Formula & Space group & Functional & Result & experimental value \\
\hline
lukechangite-(Ce) (Na3Ce2(CO3)4F) & - & r2SCAN+U shifted to the HSE06 gap & refractive index perpendicular to the c axis at 589 nm 1.69; n_c(589 nm) 1.54 & refractive index = 1.728 (single crystal, at 589 nm, in the basal plane), refractive index = 1.542 (single crystal, at 589 nm, along c) \\
KEuPSe4 & Pnma & r2SCAN+rVV10 shifted to the HSE06 gap & refractive index n_a at 589 nm 2.30; refractive index n_b at 589 nm 2.13; n_c(589 nm) 2.29 & - \\
Rb4La3ScSe8 & R-3m & r2SCAN+rVV10 shifted to the HSE06 gap & refractive index perpendicular to the c axis at 589 nm 2.51; n_c(589 nm) 2.32 & - \\
Li6WN4 & P42/nmc & r2SCAN shifted to the HSE06 gap & refractive index perpendicular to the c axis at 589 nm 2.31; n_c(589 nm) 2.16 & - \\
Na2Mn2Se3 & C2/c & r2SCAN shifted to the HSE06 gap & refractive index n_a at 589 nm 2.34; n(589 nm, E ⊥ ab) 2.37; refractive index n_b at 589 nm 2.41 & - \\
C12H12CuN2O8 & P-1 & r2SCAN+rVV10 shifted to the HSE06 gap & refractive index at 589 nm in a direction 35° from the b axis 1.45; principal refractive index at 589 nm (axis inclined 27° to c) 1.82; principal refractive index at 589 nm (39° from a) 1.87 & - \\
Cm2PoO2 & I4/mmm & r2SCAN shifted to the HSE06 gap & refractive index perpendicular to the c axis at 589 nm 3.43; n_c(589 nm) 2.87 & - \\
AlAsO4 & I41md & r2SCAN shifted to the HSE06 gap & refractive index perpendicular to the c axis at 589 nm 1.91; n_c(589 nm) 1.97 & AlAsO4 (alarsite, P3121): refractive index = 1.596 (at 589 nm, in the basal plane); AlAsO4 (alloy, P42/mnm): refractive index = 1.95 (at 589 nm, along c) \\
CaTa2O6 & P42/mnm & r2SCAN shifted to the HSE06 gap & refractive index perpendicular to the c axis at 589 nm 2.14; n_c(589 nm) 2.16 & - \\
CaCrTeO6 & P-31c & r2SCAN shifted to the HSE06 gap & refractive index perpendicular to the c axis at 589 nm 2.10; n_c(589 nm) 1.93 & - \\
CsVF5 & C2/c & r2SCAN+U shifted to the HSE06 gap & n_c(589 nm) 1.53; RI (589 nm, ⊥ bc plane) 1.57; refractive index n_b at 589 nm 1.57 & - \\
Mn3OF5 & P-1 & r2SCAN+U shifted to the HSE06 gap & principal refractive index at 589 nm (axis inclined 27° to c) 0.98; principal refractive index at 589 nm (41° from a) 1.74; refractive index at 589 nm in a direction 38° from the b axis 3.48 & - \\
Zr(SeO4)2 & Pnma & r2SCAN shifted to the HSE06 gap & refractive index n_a at 589 nm 1.89; refractive index n_b at 589 nm 1.87; n_c(589 nm) 1.88 & - \\
ordered In0.5Al0.5Sb & I-42d & r2SCAN+rVV10 shifted to the HSE06 gap & refractive index perpendicular to the c axis at 589 nm 4.39; n_c(589 nm) 4.34 & - \\
CuGaGeTe4 & I-4 & r2SCAN shifted to the HSE06 gap with spin–orbit coupling & refractive index perpendicular to the c axis at 589 nm 3.87; n_c(589 nm) 3.72 & - \\
BiSnSe & P3m1 & r2SCAN+rVV10 shifted to the HSE06 gap & refractive index perpendicular to the c axis at 589 nm 5.26; n_c(589 nm) 5.51 & - \\
Na3Bi2InS6 & C2/m & r2SCAN shifted to the HSE06 gap & n(589 nm, E ⊥ ab) 2.77; refractive index n_b at 589 nm 3.07; refractive index n_a at 589 nm 3.07 & - \\
CmTaO4 & C2/c & r2SCAN shifted to the HSE06 gap & refractive index n_b at 589 nm 2.08; principal refractive index at 589 nm (55° from a) 2.09; principal refractive index at 589 nm (axis inclined 15° to c) 2.16 & - \\
LiMnF4 & I41md & r2SCAN+U shifted to the HSE06 gap & refractive index perpendicular to the c axis at 589 nm 1.55; n_c(589 nm) 1.63 & - \\
NaBi2IrO6 & P21/c & r2SCAN shifted to the HSE06 gap & principal refractive index at 589 nm (61° from a) 2.17; refractive index n_b at 589 nm 2.11; principal refractive index at 589 nm (axis inclined 26° to c) 2.52 & - \\
PtO2 & Cmce & r2SCAN+rVV10 shifted to the HSE06 gap & refractive index n_a at 589 nm 2.99; refractive index n_b at 589 nm 2.93; n_c(589 nm) 2.25 & - \\
Sr5Bi3N & I4/mcm & r2SCAN+rVV10 shifted to the HSE06 gap & refractive index perpendicular to the c axis at 589 nm 3.61; n_c(589 nm) 3.32 & - \\
Tl2CaP2O6 & R-3m & r2SCAN shifted to the HSE06 gap with spin–orbit coupling & refractive index perpendicular to the c axis at 589 nm 2.00; n_c(589 nm) 1.98 & - \\
La7Mo7O30 & R-3 & r2SCAN+U shifted to the HSE06 gap & refractive index perpendicular to the c axis at 589 nm 2.21; n_c(589 nm) 2.45 & - \\